- K₃ScBr₆ (potassium scandium bromide) (space group C2, monoclinic): r²SCAN+rVV10 density 2.90 g cm⁻³, energy above the lowest-energy combination of other phases 56 meV atom⁻¹, cohesive energy E_c 3.52 eV/atom
- BePtF₆ (beryllium platinum fluoride) (space group R3̄, rhombohedral): r²SCAN ion-clamped dielectric constant (r²SCAN) 3.09
- LaWN3 (space group Ima2): HSE calculated energy band gap 1.41 eV; vs expt.: LaWN3 (R3c): band gap = 1.2 eV (powder)
- TlSc₂PS₂ (space group P3̄m1, trigonal): HSE calculated smallest direct gap 1.96 eV
- monoclinic gallium oxide: DD-r²SCANH with spin-orbit coupling calculated energy band gap 5.58 eV; vs expt.: band gap = 4.8 eV (approximate)
- ZnSe-based alloy (ZnS fraction: 3%, dopant: Li, doping level: 10^17.33/cm³, growth temp.: 1000 °C, anion share: 1): VASP (PBEsol) log10 of the hole concentration in cm⁻³ 18.25, log10 of the number of compensating elementary charges per cm³ 15.84, μ − μ_sat -1.19 eV
- Pd₉B (palladium boride) (space group P1̄, triclinic): r²SCAN (remark: the magnetic order is undecided) net spin moment 0.09 μ_B/atom
- AgMg2InTe4 (space group P21/m): r²SCAN calculated energy band gap 0.71 eV
- 1e15 cm⁻³ doped Ga₂AsP of thickness 1.7 µm: golden-rule ionisation rates on PBE orbitals with energies matched to HSE06 electron ionisation threshold energy 3.38 eV
- lithium selenate (space group I4̄2d, tetragonal): r²SCAN density 3.21 g cm⁻³, energy above the lowest-energy combination of other phases 16 meV atom⁻¹, cohesive energy E_c 3.99 eV/atom
- cadmium iodate (space group I4̄, tetragonal): r²SCAN+rVV10 formation energy per atom -0.57 eV/atom
- TlYS₂ (thallium yttrium sulfide) (space group R3̄m, rhombohedral): r²SCAN+rVV10 formation energy per atom -1.74 eV/atom
- CaAl₂ThO₆ (calcium aluminum thorium oxide) (space group P2₁/m, monoclinic): r²SCAN ion-clamped dielectric constant (r²SCAN) 4.02
- cesium nonachlorodibismuthate (space group R3m, rhombohedral): r²SCAN+rVV10 net spin moment 0.00 μ_B/atom
- InSe:Cd (N_Cd = 10^17.3 cm⁻³, T_growth = 650 °C, anion share = 0.67): HSE06 defect energies in mass action log10 of the hole concentration in cm⁻³ 16.63, log10 of the number of compensating elementary charges per cm³ 16.61, log₁₀ solid solubility (cm⁻³) 17.49, μ − μ_sat -0.0514 eV
- beta-nickel hydride: r²SCAN volume 6.2 Å3/atom
- Li₃Pd₈Pb₅ intermetallic (space group Pm3̄m, cubic), (111) surface: r²SCAN+rVV10 γ_surf 0.93 J m-2
- PrSmThAl₄ intermetallic (space group Imm2, orthorhombic): r²SCAN (remark: 4f moments left out) net spin moment 0.14 μ_B/atom
- Ag₂HgOBr₂ (space group Cmc2₁, orthorhombic): r²SCAN+rVV10 formation energy per atom -0.39 eV/atom
- CsScInF₇ (cesium scandium indium fluoride) (space group Pmma, orthorhombic): HSE calculated smallest direct gap 6.74 eV
- 4H-SiC, doped with 10^18.1 cm⁻³ Al, grown at 1200 °C with anion share 1: VASP (PBEsol with hybrid band edges) log10 of the hole concentration in cm⁻³ 15.95, log10 of the number of compensating elementary charges per cm³ 13.65, μ − μ_sat -0.212 eV
- InSnAsO₆ (space group P312, trigonal), (0001) surface: r²SCAN+rVV10 γ_surf 1.38 J m-2
- ordered Hf₀.₅Zr₀.₅O (space group P321, trigonal): r²SCAN volume 12.7 Å3/atom
- pyrochlore scandium disilicate (space group Fd3̄m, cubic): r²SCAN volume 9.1 Å3/atom; vs expt.: Sc2Si2O7 (C2/m): volume = 11.47 Å³/atom (diffraction)